Simulation summary

formula & symmetry & system & experiment & theory & remark & result \\
\hline
NaB$_2$NbO$_6$ & R$\bar{3}$ & - & - & N12 & - & formation energy -2.50 eV per atom \\
marcasite-type OsP2 & Pnnm & - & formation enthalpy -31.5 kcal/mol (298 K) & r²SCAN & - & formation energy -0.61 eV per atom \\
silicon phosphide & P$\bar{3}$m1 & +2% biaxial strain parallel to (0001) & unstrained SiP (Cmc21): volume 20.64 Å³/atom (293 K, diffraction) & LDA & - & V/N 19.2 Å^3/atom \\
TiZrGe & Ima2 & same cell size and shape as TiNbGe & - & HSE06 & - & density of states N(E) averaged over approximately E$_F$ ± 0.2 eV 0.329 states/eV per atom \\
Ca$_3$CuAl$_3$Si$_2$ & P$\bar{6}$2m & - & - & MACE-MPA-0 (machine-learned potential) & - & formation energy -0.39 eV per atom \\
niobium disulfide & C2/m & - & - & r²SCAN+D3(BJ) & - & density of states N(E) averaged over approximately E$_F$ ± 0.4 eV 0.517 states/eV per atom; highest Gamma-point phonon wavenumber of the calculated cell 402.6 1/cm \\
LaRuIrB2 & I-4m2 & - & - & vdW-DF & - & V/N 16.5 Å^3/atom \\
MoNi & Pmma & - & - & PBEsol & doubtful & ⟨v$_F$⟩ 3.245 10⁵ m/s \\
Mg$_3$ZnNi$_2$In$_3$ & P$\bar{6}$2m & - & - & MACE-MPA-0 (machine-learned potential) & - & V/N 18.1 Å^3/atom \\
AuAlSe$_2$ & I$\bar{4}$2d & - & - & PBEsol & without LO-TO splitting & ω$_{max}$(Γ) 344 1/cm \\
ScIn$_2$AlN$_4$ & Cmmm & - & - & PBEsol & - & incompressibility 203 GPa \\
RbMg$_3$ZnPAs$_2$ & Pmm2 & - & - & PBEsol & doubtful & harmonic average of the effective mass of holes over crystal directions 0.539 m_e \\
Li2InGaSe4 & I-4 & at 4.5 GPa & - & PBEsol & - & ε(0) 8.8 \\
Ti3AgN & #194 & - & - & HSE06 & - & theoretical VBM–CBM gap 0.00 eV \\
ScGaAl & Pmma & - & - & LDA & - & density of states N(E) averaged over approximately E$_F$ ± 0.2 eV 0.402 states/eV per atom \\
MnSeF & P3m1 & +1.5% shear, axes [11$\bar{2}$0] and [1$\bar{1}$00] & - & r²SCAN & - & density of states N(E) averaged over approximately E$_F$ ± 0.2 eV 0.326 states/eV per atom; ⟨v$_F$⟩ 3.193 10⁵ m/s; near-E$_F$ spin polarization 99.99 %; largest atomic spin magnetic moment 3.980 Bohr magnetons \\